Volume: calculated and measured

LiPt2 (Fd-3m)
- calculated, DFT (r2SCAN): 16.74 Å³/atom
- calculated, DFT (LDA): 16.16 Å³/atom
- calculated, DFT (PBE): 17.11 Å³/atom
- experiment: 18.29 Å³/atom (diffraction)

NiAs-type TiSe (P63/mmc)
- calculated, DFT (LDA): 16.16 Å³/atom
- calculated, hybrid DFT (HSE06): 16.65 Å³/atom
- calculated, DFT (PBE): 17.24 Å³/atom
- experiment: 17.06 Å³/atom (diffraction)

EuB4O7 (Pmn21)
- calculated, PBE+U: 8.67 Å³/atom
- calculated, DFT (r2SCAN): 8.39 Å³/atom
- experiment: 8.41 Å³/atom (diffraction)

PdU2S4 (Fdd2)
- calculated, DFT (r2SCAN): 21.55 Å³/atom
- experiment: 21.10 Å³/atom (diffraction)

C21H19N3O4 (P1)
- calculated, r2SCAN+rVV10: 9.17 Å³/atom
- experiment: 9.62 Å³/atom (113 K, diffraction)

NaVTeO5 (P21/c)
- calculated, DFT (r2SCAN): 13.84 Å³/atom
- experiment: 13.89 Å³/atom (293 K, diffraction)

C8H8O2 (P-1)
- calculated, r2SCAN+rVV10: 8.84 Å³/atom
- experiment: 9.41 Å³/atom (100 K, diffraction)

Li4MoO5 (P-1)
- calculated, DFT (r2SCAN): 8.79 Å³/atom
- calculated, hybrid DFT (HSE06): 8.82 Å³/atom
- calculated, r2SCAN+rVV10: 8.67 Å³/atom
- experiment: 8.91 Å³/atom (diffraction)